TiNiSi (space group F-43m), at 5 GPa by GGA-PBEsol => volume 13.6 Å³/atom; vs observed: TiNiSi (Pnma) at ambient pressure: volume 13.19 Å³/atom (diffraction)
AlBN2 (space group P-4m2), +4.5% biaxial strain in the (001) plane by GW (G0W0 from PBE) => calculated smallest direct gap 4.069 eV
cubic perovskite TaKO3, P = 10 GPa by LDA => volume 11.8 Å³/atom; vs observed: TaKO3 (Pm-3m) at ambient pressure: volume 12.69 Å³/atom (298 K, diffraction)
B2 ScCd (space group Pm-3m) by r²SCAN => volume 21.9 Å³/atom